PBEsol, harmonic run on hexagonal antiperovskite Ba3SbN (P63/mmc) finished: lowest optical phonon at Γ (negative if imaginary) by PBEsol = 31 cm⁻¹, highest phonon at Γ without the LO shift by PBEsol = 442 cm⁻¹, lowest phonon among the waves that double the cell (negative if imaginary) by PBEsol = 9 cm⁻¹, most imaginary phonon (negative, or 0 if there is none) by PBEsol = 0 cm⁻¹, top of the phonon spectrum by PBEsol = 442 cm⁻¹, mean phonon frequency by PBEsol = 122 cm⁻¹
PBEsol run on Ba4SnS4F4 (I-42m) finished: net magnetic moment = 0.00 μB/atom
r²SCAN run on KTlO (Pnma) finished: net magnetic moment = 0.00 μB/atom
r²SCAN run on Ru3Be (P4/mmm) finished: depth of absorption at 30.4 nm by TDDFT = 20.0 nm, depth of absorption at 58.4 nm by TDDFT = 4.6 nm, reflectance at 30.4 nm by TDDFT = 0.84 %, reflectance at 58.4 nm by TDDFT = 28.7 %
an optimally tuned hybrid (PBE-based) run on CrO3 (chromic anhydride) (Ama2) finished: calculated excess of the least direct gap over the band gap, by the optimally tuned hybrid = 0.08 eV, tuned share of exact exchange at short range = 16.8 %, spread of the Wannier function that it's tuned on = 1.01 Å²
r²SCAN+rVV10 run on Na2NiO2 (Immm) finished: net magnetic moment = 0.00 μB/atom
HSE06 run on chalcopyrite zinc germanium dinitride finished: formation energy = -0.25 eV/atom
r²SCAN+rVV10 run on HfZrSiI2 (P3m1) finished: density = 6.80 g/cm³, energy above competing phases = 109 meV/atom, cohesive energy = 5.01 eV/atom, states at Fermi level = 0.33 per eV per atom
r²SCAN+rVV10, averaged at 300 K run on Na2GeSeCl2 (Pmn21) finished: mean hole mass = 0.21 mₑ
r²SCAN run on CaZnTi2O6 (P42mc) finished: volume = 10.5 Å³/atom
HSE06 run on K2Ga2As2O7 (Imm2) finished: calculated band gap = 4.76 eV
r²SCAN run on Li2ZrTeO6 (R3) finished: hydrostatic piezoelectric coefficient = 5.6 pC/N, least principal strain coefficient in a field along the polar axis = -0.6 pC/N, largest piezoelectric shear coefficient = 3.8 pC/N, largest coupling of a shear thickness vibration = 0.9 %
r²SCAN run on Sc2Al (P63/mmc) finished: net magnetic moment = 0.26 μB/atom
r²SCAN+rVV10 run on Li2Si (R-3m) finished: net magnetic moment = 0.00 μB/atom
r²SCAN run on AlB2-type hafnium diboride finished: volume = 9.9 Å³/atom; vs experimental value: volume 9.90 Å³/atom (diffraction)
r²SCAN run on Ca4Ga3Si5 (P-6m2) finished: net magnetic moment = 0.00 μB/atom
r²SCAN+rVV10 with independent particles and HSE06's gap, at long wavelengths run on In3PO4 (P63) finished: long-wave birefringence by independent particles = 0.689, long-wave refractive index by independent particles = 2.77
HSE06 run on LiAlC (P63mc) finished: calculated least direct gap = 3.90 eV
PBEsol run on Li2Cu3Si (R-3m) finished: logarithmic mean energy of the phonons that couple = 20.8 meV, London penetration depth without defects = 38 nm, coherence length without defects = 1298 nm, product of λ and the phonons' mean square energy = 291 meV²
r²SCAN+rVV10 run on Bi2Te (P-3m1) finished: formation energy = -0.01 eV/atom
a calculation of effective masses (r²SCAN on HSE06's structure, without spin-orbit coupling) run on Na4LiAlS4 (I222) finished: distance from the holes' edge to the other spin's = 0.00 eV
r²SCAN run on MgSnGeO5 (C2/c) finished: density = 4.76 g/cm³, energy above competing phases = 63 meV/atom, cohesive energy = 4.99 eV/atom
LDA run on LiTlSe (P4/nmm) finished: formation energy = -0.76 eV/atom
r²SCAN run on K2Na(IO3)3 (P3c1) finished: net magnetic moment = 0.00 μB/atom
a calculation of effective masses (r²SCAN on HSE06's structure, without spin-orbit coupling) run on LiHfON (Pmmn) finished: hole mass in the lightest direction = 0.17 mₑ, hole mass in the heaviest direction = 4.07 mₑ, holes' distance to the next band at their edge = 0.28 eV, electrons' least distance to the next band, among the states near their edge = 1.09 eV, holes' least distance to the next band, among the states near their edge = 0.22 eV, distance from the electrons' edge to the other spin's = 0.00 eV
r²SCAN+rVV10 run on LaZrN2 (R-3m) finished: net magnetic moment = 0.00 μB/atom
G0W0 from r²SCAN (with r²SCAN's spin-orbit coupling added) run on Li2CdGeS4 (Pmn21) finished: calculated least direct gap by G0W0 with spin-orbit coupling = 4.08 eV, calculated excess of the least direct gap over the band gap by G0W0 with spin-orbit coupling = 0.00 eV
r²SCAN+rVV10 run on KMnP (P4/nmm) (remark: or more) finished: hole mass in the heaviest direction = 50 mₑ
r²SCAN+D4 run on α-hafnium nitride bromide finished: lowest optical vibration at Γ = 56 cm⁻¹, highest vibration at Γ, with the longitudinal shift = 698 cm⁻¹
r²SCAN run on tetragonal SrZrO3 (I4/mcm) finished: density-of-states mass of the electrons = 1.60 mₑ, electron mass in the lightest direction = 0.50 mₑ, electron mass in the heaviest direction = 0.89 mₑ, electrons' distance to the next band at their edge = 0.00 eV, density-of-states mass of the holes = 8.02 mₑ, hole mass in the lightest direction = 1.68 mₑ
a learned potential, quasi-harmonic to first order, on a structure that the potential relaxed and DFT didn't run on HoGa2 (holmium digallide) (Imma) finished: thermal expansion along c at 300 K by a learned potential = 12.9 10⁻⁶/K
r²SCAN run on Sr2GeTe (Cmcm) finished: volume = 33.6 Å³/atom